{"compound": "strontium aluminum germanide (SrAlGe)", "space_group": "P-6m2, No. 187", "system": "(11-20)-oriented surface, film thickness 8.6 Å", "method": "r2SCAN+SOC", "calculated band gap [eV]": 0.0, "expt.": "bulk SrAlGe (P-6m2): band gap 0 eV (a metal, no gap)"}
{"compound": "ordered Mg0.75Zn0.25Se (11-20)", "space_group": "R-3m, No. 166", "system": "film thickness 7.6 Å", "method": "GGA-PBEsol", "IP [eV]": 5.1}
{"compound": "ordered PbGe2.5Si2.5", "space_group": "P3m1, No. 156", "method": "GGA-PBEsol", "DOS within ~0.4 eV of EF [states/eV per atom]": 0.119}
{"compound": "C6Si5Zr", "space_group": "R3, No. 146", "system": "neutral silicon on the carbon site (Si_C) (site 2 of 4), relative to the pure elements, supercell of 24 atoms", "method": "revPBE", "remark": "doubtful: it includes the strain energy of another functional's geometry", "energy of formation [eV]": 3.3}
{"compound": "ZrO2 (zirconium oxide)", "space_group": "Pnma, No. 62", "system": "(010)-oriented surface, film thickness 3.4 Å", "method": "AM05", "IP [eV]": 7.0}
{"compound": "LiCoAs", "space_group": "P4/nmm", "system": "neutral As vacancy, 24-atom cell, from the pure elements", "method": "MACE-MPA-0 (machine-learned potential)", "energy of formation [eV]": 2.9}
{"compound": "zirconium tin selenide (ZrSn2Se6)", "space_group": "C2/m, No. 12", "system": "two-dimensional (2D) nanosheet, 1L nanosheet", "method": "PBE+D3(BJ)", "⟨dNN⟩ [angstrom]": 2.708, "thickness t measured between outermost atomic centres [angstrom]": 3.240, "lattice parameter a [angstrom]": 3.799, "lattice parameter b [angstrom]": 19.89}
{"compound": "intermetallic Hf2Mn", "space_group": "Fd-3m, No. 227", "system": "magnesium atom occupying a manganese lattice site (Mg_Mn), 1-in-8 replacement", "method": "GGA-PBE", "remark": "doubtful: it includes the strain energy of another functional's geometry", "substitutional energy [eV]": 1.6}
{"compound": "Fe2CoPt2Mn2Ni", "space_group": "C2/m", "method": "RPBE", "remark": "doubtful: it includes the strain energy of another functional's geometry", "formation energy from the elements [eV atom⁻¹]": -0.1}
{"compound": "titanium nickel silicide (TiNiSi2)", "space_group": "Pmmn, No. 59", "system": "(100)-oriented surface, film thickness 5.8 Å", "method": "GGA-PBEsol", "surface formation energy [J m⁻²]": 1.5}
{"compound": "GeSe2 (germanium(IV) selenide)", "space_group": "I-42d, No. 122", "system": "(110)-oriented surface, film thickness 6.4 Å", "method": "LDA", "CBM depth below vacuum [eV]": 4.5}
{"compound": "ullmannite (nickel antimonide sulfide)", "method": "r²SCAN", "DOS within ~0.4 eV of EF [states/eV per atom]": 0.442}
{"compound": "tantalum titanium boride (TaTiB2)", "space_group": "R-3m, No. 166", "system": "(10-10)-oriented surface, film thickness 4.7 Å", "method": "AM05", "electron work function [eV]": 3.4}
{"compound": "ScTaO4 (scandium orthotantalate)", "space_group": "P-1, No. 2", "method": "MACE-MPA-0 (machine-learned potential)", "formation energy from the elements [eV atom⁻¹]": -3.3}
{"compound": "WGeSi", "space_group": "Cm", "system": "(010) surface, 4.6 Å film", "method": "GGA-PBEsol", "surface formation energy [J m⁻²]": 2.1}
{"compound": "MgCdZn4O6", "space_group": "Pmm2", "system": "neutral Zn interstitial, 24-atom cell", "method": "HSE06@PBE", "calculated largest spacing between adjacent energy levels near the Fermi level [eV]": 1.312, "calculated electronic gap between occupied and empty levels [eV]": 0.869}
{"compound": "MgZn2-type Os2Zr", "system": "tungsten atom occupying a zirconium lattice site (W_Zr), 1-in-12 replacement", "method": "rev-vdW-DF2", "remark": "doubtful: it includes the strain energy of another functional's geometry", "substitutional energy [eV]": 2.3}
{"compound": "AsBiO6Rb2", "space_group": "Fm-3m, No. 225", "method": "MACE-MPA-0 (machine-learned potential)", "K0 [GPa]": 60}
{"compound": "ferroelectric lithium metatantalate", "space_group": "R3c, No. 161", "system": "titanium atom occupying a tantalum lattice site (Ti_Ta), 1-in-8 replacement", "method": "GGA-PBEsol", "substitutional energy [eV]": 2.4}
{"compound": "intermetallic MnCo", "space_group": "P4/mmm, No. 123", "method": "SCAN", "total magnetic moment per atom [μ_B/atom]": 1.2}
{"compound": "titanium niobium oxide (TiNbO4)", "space_group": "Cmmm, No. 65", "system": "(100)-oriented surface, film thickness 16.6 Å", "method": "GGA-PBE", "remark": "doubtful: it includes the strain energy of another functional's geometry", "surface formation energy [J m⁻²]": 0.6}
{"compound": "intermetallic NbRuAl2", "space_group": "I-4m2, No. 119", "method": "GGA-PBEsol", "lattice parameter a [angstrom]": 3.946, "c-axis lattice parameter [angstrom]": 7.674}
{"compound": "BrClV", "space_group": "Cm, No. 8", "system": "neutral missing bromine atom (Va_Br), cell size N_atoms = 36", "method": "PBE+D3(BJ)", "mean outward NN displacement Δr around the defect [angstrom]": -0.066, "maximum change in position of a host atom [angstrom]": 0.152}
{"compound": "ordered Hf0.5Ti0.5N", "space_group": "P4/mmm, No. 123", "system": "neutral missing nitrogen atom (V_N) (next to 4 Hf and 2 Ti), relative to the pure elements, supercell of 32 atoms", "method": "GGA-PBEsol", "energy of formation [eV]": 3.7}
{"compound": "rock-salt yttrium mononitride", "space_group": "Fm-3m, No. 225", "method": "PET-MAD-S 1.6 (machine-learned potential)", "ω_max(Γ) of the simulation cell [cm⁻¹]": 434.7}
{"compound": "intermetallic RhCo (10-10)", "space_group": "R-3m, No. 166", "system": "film thickness 3.8 Å", "method": "GGA-PBE", "⟨dNN⟩ [angstrom]": 2.467, "separation of the film's two opposite outermost atomic planes [angstrom]": 2.804, "minimum atomic pair distance r_min [angstrom]": 2.365}
{"compound": "rock-salt hafnium mononitride (001)", "system": "film thickness 20.4 Å", "method": "AM05", "remark": "doubtful: it includes the strain energy of another functional's geometry", "surface formation energy [J m⁻²]": 1.7}
{"compound": "ordered Ni3Ge0.5Si0.5", "space_group": "P4/mmm, No. 123", "method": "WC", "remark": "doubtful", "DOS within ~0.4 eV of EF [states/eV per atom]": 0.572}
{"compound": "MoTe2 (molybdenum(IV) telluride)", "system": "two-dimensional (2D) nanosheet", "method": "GGA-PBE", "DOS within ~0.4 eV of EF [states/eV per atom]": 0.296}
{"compound": "palladosilicide (dipalladium silicide)", "method": "PW91", "remark": "doubtful: it includes the strain energy of another functional's geometry", "formation energy from the elements [eV atom⁻¹]": -0.7, "expt.": "formation enthalpy -240 kJ/mol (298 K)"}
{"compound": "ordered Sn0.5Si0.5C", "space_group": "P3m1, No. 156", "system": "neutral missing carbon atom (V_C) (site 1 of 6), cell size N_atoms = 36", "method": "GGA-PBEsol", "remark": "doubtful: the moment doesn't fit the electron count, so bands are partly filled on this k-mesh", "total magnetization of the cell [Bohr magnetons]": 1.629, "largest single-site spin moment (m_max) [Bohr magnetons]": 0.155}
{"compound": "NbS7SeW3", "space_group": "P3m1, No. 156", "method": "r2SCAN+D3(BJ)", "lattice parameter a [angstrom]": 3.222, "c-axis lattice parameter [angstrom]": 24.79}